TlAgSe2 (R-3m), biaxially strained by +2.4% in the (11-20) plane, cell otherwise fixed; mBEEF; DOS within ~0.2 eV of E_F: 0.504 states/eV per atom; Fermi-surface average of v_F: 4.015 10⁵ m/s; strain energy E_s: 5.679 meV per atom; average in-plane normal stress (+ tensile, − compressive): 1.421 GPa
Ga3InP3As (Amm2), uniaxial strain ∥ [001]: +1%; B1WC; calculated direct band gap: 1.734 eV
SiO2 (P-3m1); DD-r²SCANH; calculated direct band gap: 11.12 eV; vs experiment: SiO2 (P42/mnm): optical gap 8.75 eV (single crystal, 290 K, optical absorption threshold)
MgPt2Ni (Cmmm), +2.25% shear strain between [010] and [100]; PBEsol (remark: without LO-TO splitting); top zone-centre optical mode: 345 cm-1
Sn2SiGe5 (Cm), +1% biaxial strain in the (001) plane; HSE06; calculated bandgap: 0.37 eV
GeHf2Te3 (P-3m1); PBEsol (remark: without LO-TO splitting); top zone-centre optical mode: 176 cm-1
LaAlCN2O2 (P3m1); SevenNet-l3i5 (machine-learned potential); heat of formation: -1.56 eV atom⁻¹
AlIrPt2Co2 (P4mm); MACE-MPA-0 (machine-learned potential); volume per atom: 13.6 Å3/atom